When tetragonal TiZrSr₂O₆ [No. 87] is calculated with DFT-PBE, the formation enthalpy is -3.2 eV/atom.

When tetragonal AlCuO₂ [No. 107] (at 8 GPa) is calculated with DFT (LDA), the average volume per atom is 11 Å³ per atom. In the lab, AlCuO2 (R-3m) at ambient pressure shows a volume of 10.04 Å³/atom (diffraction).

When monoclinic ZrSi₂N₄ [No. 6] (-2% uniaxial strain along [100]) is calculated with PBE0, the calculated Eg (direct) is 4.186 eV.

When rhombohedral Al₆GaSb₇ [No. 160] is calculated with DFT-PBE, the electron effective mass m* is 0.07 m0.